We ran vdW-DF on Pt2Rh (P-3m1, no. 164) (+1.5% biaxial strain in the (0001) plane ({111} of the parent cubic lattice)) (remark: doubtful: the average over energy may be far from the value at the Fermi level itself, and can even change the other way) and found that its DOS within ~0.4 eV of EF is 1.662 states/eV per atom.
When Ni2PdPtSi3Ge (Pm, no. 6) is calculated with SCAN (remark: doubtful: it includes the strain energy of another functional's geometry), the formation enthalpy is -0.58 eV atom⁻¹.
When the (100) surface of BaIn4 (I4/mmm) (9.9 Å film) is calculated with PBE (remark: doubtful: it includes the strain energy of another functional's geometry), the specific surface energy is 0.39 J m⁻².
When the (010) surface of HfTiO4 (P21/m) (5.8 Å film) is calculated with HSEsol, the electron affinity (EA) is 2.99 eV.
We ran optB86b-vdW on the WC-type tantalum(III) nitride(11-20) surface (8.8 Å thick film) (remark: doubtful: it includes the strain energy of another functional's geometry) and found that its specific surface energy is 3.60 J m⁻².
We ran PBEsol on CuKO (I4/mmm, no. 139) and found that its lattice constant a is 9.164 angstrom and its cell parameter along the c axis is 5.441 angstrom. When it is measured, a = 9.35, c = 5.44 Å (diffraction).
We ran PET-OMat-S (machine-learned potential) on a neutral Ru vacancy (site 1 of 5) in Ru5Pt3 (Pmm2) (32-atom cell, Pt-rich) and found that its defect formation enthalpy ΔHf is 1.76 eV.
We ran PET-OMat-S (machine-learned potential) on GaAlLa12As2 (I4/mmm, no. 139) and found that its formation enthalpy is -0.38 eV atom⁻¹.
When Zn4CdS3Te2 (R3m, no. 160) is calculated with Stillinger-Weber (force field), the C44 is 27.91 GPa, the polycrystalline Poisson's ratio ν (Hill average) is 0.325, the polycrystalline longitudinal elastic wave velocity vl is 5.282 km s⁻¹, the S-wave velocity of the polycrystalline material is 2.689 km s⁻¹ and the Debye temperature from elastic constants is 310.1 K.
When the (110) surface of thortveitite-type In2Ge2O7 (C2/m) (10.6 Å film) is calculated with PBEsol+D3, the electron affinity (EA) is 5.88 eV.
When a neutral vacancy on the oxygen sublattice (next to 3 Al and 1 Zn) in Al4ZnMgO8 (F-43m, no. 216) (pure-element reservoirs, 28-atom supercell) is calculated with SevenNet-l3i5 (machine-learned potential), the defect formation enthalpy ΔHf is 6.24 eV.
When a neutral vacancy on the nitrogen sublattice (next to 2 Hf and 4 Ti) in TiHfN2 (P4/mmm, no. 123) (calculated in a cell of 32 atoms) is calculated with PBEsol, the mean outward relaxation of the nearest neighbours around the defect is 0.100 angstrom and the displacement d_max of the most displaced host atom is 0.122 angstrom.